Computed values

Co₄FePtNi₁₂ [P1̄], +2% uniaxial strain along [100] / EAM (force field) / V/N 11 Å^3/atom
InSb [Pmna] / HSE06 / near-Fermi-level density of states (DOS, window half-width ≈ 0.4 eV) 0.444 states/eV per atom
WMo3S7Te [P3m1] / rev-vdW-DF2 / directional harmonic mean hole mass ⟨1/m_h*⟩⁻¹ 1.277 m₀
hexagonal CdTe / HSE06 / calculated E_g (direct) 1.599 eV; vs expt.: CdTe (P63mc): band gap = 1.47 eV (film, UV-Vis absorption)
LaZrPd₂Ge₂ [P3̄m1] / PBEsol / heat of formation -0.9 eV/atom
BaLuCuTe₃ [Cmcm] / r2SCAN / ρ_calc 6.819 g/cm^3 / mean nearest-neighbor separation 2.845 angstrom / a-axis lattice constant 4.400 angstrom / b-axis length 14.90 angstrom / unit-cell parameter c 11.28 angstrom / Lu-site bond length averaged over the 6 nearest neighbours 3.030 angstrom
TaMn₂B [Cmcm] / MACE-MPA-0 (machine-learned potential) / arithmetic mean of the Voigt and Reuss shear moduli 133.3 GPa / E_Hill 341.5 GPa / largest normal-mode wavenumber at the simulation cell's Brillouin-zone center 601.1 cm-1 / ν_H 0.281 / longitudinal sound velocity v_l (polycrystalline) 6.259 km/s / polycrystalline transverse sound velocity 3.455 km/s
CsPbBr₃ [Amm2] / LDA / V/N 37 Å^3/atom; vs expt.: CsPbBr3 (Pnma): volume = 39.83 Å³/atom (diffraction)
Al₂Ga₃N₃As₂ [C2], +3% biaxial strain in the (001) plane / HSE06 / calculated band gap E_g 1.8 eV
akimotoite (MgSiO₃) [R3̄], -1.5% biaxial strain in the (11-20) plane / TASK / calculated E_g (direct) 9.140 eV; vs expt.: unstrained MgSiO3 (enstatite, Pbca): band gap = 8.8 eV (300 K, normal-incidence specular reflectance)
AgAuS [P1], P1 order with 62% unlike pairs / rev-vdW-DF2 / V/N 23 Å^3/atom
In₅GaAs₂Sb₄ [Cm], +0.5% biaxial strain in the (010) plane / HSE06 / calculated band gap E_g 0.0 eV
NaCl-type InP / PET-OMAD-S (machine-learned potential) / arithmetic mean of the Voigt and Reuss shear moduli 37.85 GPa / E_Hill 98.11 GPa / C11 171.4 GPa / C12 34.64 GPa / C44 24.91 GPa / ν_H 0.296; vs expt.: InP (F-43m): shear modulus = 34 GPa, Young's modulus = 89 GPa, Poisson's ratio = 0.36
C₁₈H₁₀S₄ [P1̄] / r2SCAN+D3(BJ) / V/N 12 Å^3/atom
LaAsSb [P4/nmm] / mBEEF / calculated band gap E_g 0.0 eV
AsOF [Cc] / PBEsol+D3(BJ) / directional harmonic mean hole mass ⟨1/m_h*⟩⁻¹ 1.662 m₀
fcc Ar [Fm3̄m], at 3 GPa / vdW-DF3-opt2 / V/N 27 Å^3/atom
TaOsAgO₆ [P312], +2% biaxial strain in the (0001) plane / HSE06 / calculated band gap E_g 0.0 eV
AlNbCN [C2/m] / PBEsol / near-Fermi-level density of states (DOS, window half-width ≈ 0.2 eV) 0.252 states/eV per atom
Na₂PdS₂ [Cmc2₁] / PBEsol / calculated E_g (direct) 1.400 eV
Sn₂As₂Se₅ [P3̄m1], +4.5% shear strain between [1-100] and [0001] / HSE03 / calculated E_g (direct) 0.527 eV
ordered In₀.₅Ga₀.₅As [P3m1], +2.4% biaxial strain in the (10-10) plane / PBEsol+D3 / calculated band gap E_g 0.0 eV; vs expt.: In0.5Ga0.5As (alloy, F-43m): band gap = 0.72 eV (polycrystal, 300 K, direct, n = 5e16 to 2.5e18 cm-3, photoconductivity)
Ag₂CdSiS₃Te [Cm] / PBEsol / heat of formation -0.4 eV/atom
high-temperature cubic Ni₃Sn / r2SCAN / near-Fermi-level density of states (DOS, window half-width ≈ 0.2 eV) 0.676 states/eV per atom / average band velocity magnitude at E_F 4.839 10⁵ m/s
W3TaB4 [Amm2], +2% biaxial strain in the (100) plane / PET-MAD-S 1.6 (machine-learned potential) / V/N 11 Å^3/atom
Cu₂Ni₃Sn₂ [C2/m], at 3 GPa / r2SCAN / a-axis lattice constant 11.26 angstrom / b-axis length 4.000 angstrom / unit-cell parameter c 4.853 angstrom / ρ_calc 8.389 g/cm^3 / mean nearest-neighbor separation 2.423 angstrom / minimum first-shell distance around Cu 2.379 angstrom
InGa₆P₅As₂ [R3m] / r2SCAN / heat of formation -0.5 eV/atom
SrBiFeNbO6 [R3], -1.5% biaxial strain in the (0001) plane / SevenNet-l3i5 (machine-learned potential) / V/N 14 Å^3/atom
CaCoAgSi₂ [I4̄m2] / PBEsol / bulk modulus 105 GPa
C₁₀H₄N₂S₂ [P1̄], +0.5% biaxial strain in the (010) plane / rVV10 / calculated band gap E_g 1.6 eV
Rb₄ZnCdGeSn [Cm], on the lattice of Rb4ZnCdPbSn / HSE06 / mean nearest-neighbor separation 3.205 angstrom / Ge-site bond length averaged over the 2 nearest neighbours 2.539 angstrom
InAsS3Se [P1], on the lattice of InPS3Se / DD-RSH-CAM / calculated band gap E_g 3.0 eV